Simulation summary

Within PBE0, Ga3P2As (P3m1) (on the lattice of In3P2As) is found to have a theoretical lowest direct band-gap energy E_dir of 0.524 eV.

Within PET-OMAD-S (machine-learned potential), Al2NP (P3m1) is found to have a K0 of 111 GPa.

Within PET-OMAD-S (machine-learned potential), C40 CrSi2 (P6222) is found to have a GH of 142.2 GPa, an E_VRH of 345.3 GPa, an elastic stiffness constant C11 of 402.5 GPa, an elastic stiffness constant C12 of 70.05 GPa, an elastic stiffness constant C13 of 121.5 GPa and an elastic stiffness constant C33 of 383.9 GPa. Experiment gives it a shear modulus of 147 GPa, a Young's modulus of 347 GPa, a C11 of 372.2 GPa (single crystal), a C12 of 45.3 GPa (single crystal), a C13 of 82.6 GPa (single crystal) and a C33 of 385.2 GPa (single crystal).

zincblende AlAs (F-43m) (uniaxial strain ε = +4.5% along [001]) was studied in PBEsol, where its GH equals 38.69 GPa, its E_VRH equals 97.35 GPa, its energy relative to the unstrained structure equals 10.85 meV per atom, its uniaxial stress (tension positive) equals 3.558 GPa and its ν (Hill average) equals 0.258. In the lab, unstrained AlAs (F-43m) shows a shear modulus of 42.4 GPa, a Young's modulus of 116 GPa and a Poisson's ratio of 0.27.